MnZnSe2 (P3m1) / AM05 / largest spin moment on one atom: 4.643 μB
ScFeO$_{3}$ (P4mm) / DFT-r2SCAN (remark: not the ground state) / largest spin moment on one atom: 3.721 μB [expt.: ScFeO3 (R3c): ordered moment = 3.71 μB (for Fe, roughly, at 5 K)]
CoCl$_{2}$ (P$\bar{3}$m1) / rev-vdW-DF2 / largest spin moment on one atom: 2.479 μB [expt.: CoCl2 (rhombohedral, R-3m): ordered moment = 3.1 μB (for Co, neutron diffraction)]
MnCl$_{2}$ (C2/m) / DFT-r2SCAN / largest spin moment on one atom: 4.466 μB
VCrCl$_{6}$, ultrathin sheet, -1% in-plane uniaxial strain perpendicular to the shortest lattice vector / DFT-PBEsol / largest spin moment on one atom: 2.858 μB
Mn$_{6}$Ga$_{5}$Si$_{2}$ (P$\bar{6}$2m) / DFT-PBE / largest spin moment on one atom: 2.550 μB
MnFeCl$_{4}$, ultrathin sheet / DFT-HSE06 / largest spin moment on one atom: 4.454 μB
NaTlMnO$_{4}$ (Cmcm) / PBE+U / largest spin moment on one atom: 2.910 μB
cesium iron zinc chloride Cs6FeZnCl10 (I-42m) / DFT-PBEsol / largest spin moment on one atom: 3.360 μB
NbRe$_{3}$S$_{6}$Se$_{2}$ (P3m1) / r²SCAN+D3(BJ)-ATM (remark: doubtful) / largest spin moment on one atom: 0.626 μB
AuInCr$_{4}$Se$_{8}$ (F$\bar{4}$3m) / DFT-HSE06 / largest spin moment on one atom: 2.970 μB
MgFe$_{20}$Al$_{2}$B$_{6}$ (Fm$\bar{3}$m) / DFT-PBE / largest spin moment on one atom: 2.160 μB
CuCo$_{2}$O$_{4}$ (Fd$\bar{3}$m), +1.6% equibiaxial strain in (001) / DFT (LDA) / largest spin moment on one atom: 0.238 μB
RbFeH$_{4}$ (P4/mmm) / DFT-HSE06 (remark: not the ground state) / largest spin moment on one atom: 1.322 μB
NaCrSe$_{2}$ (R$\bar{3}$m), +4.5% shear, axes [0001] and [1$\bar{1}$00] / PW91 / largest spin moment on one atom: 3.032 μB / energy relative to the unstrained cell: 3.461 meV/atom / shear stress: 1.196 GPa [expt.: unstrained NaCrSe2 (R-3m): ordered moment = 2.3 μB (for Cr, neutron diffraction)]
MnP-type FeP (Pnma), -3% biaxial strain in (010), no Poisson relaxation / DFT-PBE / largest spin moment on one atom: 0.561 μB / mean in-plane stress, positive in tension: -18.61 GPa [expt.: unstrained FeP (Pnma): ordered moment = 0.46 μB (for Fe, 4.2 K, Fe I site)]
HgCo$_{5}$F$_{12}$ (Cmmm) / PBE+U / largest spin moment on one atom: 2.810 μB
AgCrSe2 (R3m), spins ferromagnetic / LDA (VWN) / largest spin moment on one atom: 2.733 μB [expt.: AgCrSe2 (layered R3m, ordered Ag): ordered moment = 2.58 μB (for Cr, 1.5 K, neutron powder diffraction)]
CoNi$_{3}$O$_{6}$ (Pm) / DFT-r2SCAN / largest spin moment on one atom: 2.070 μB
LiMg2Mn3O8 (R3m) / DFT-r2SCAN / largest spin moment on one atom: 3.280 μB
VSeO$_{5}$ (Pnma), lattice parameters set to SnSeO$_{5}$ values / WC / largest spin moment on one atom: 1.065 μB
alpha-VSO5 (P4/n), spins ferromagnetic / PBE+U / largest spin moment on one atom: 1.060 μB
Sr$_{2}$NiTeO$_{6}$ (I4/m), uniaxial [001] strain of -1% / DFT-r2SCAN (remark: not the ground state) / largest spin moment on one atom: 1.668 μB
ordered Rb$_{0.5}$K$_{0.5}$CoO$_{2}$ (P$\bar{1}$) / PBE+U / largest spin moment on one atom: 2.870 μB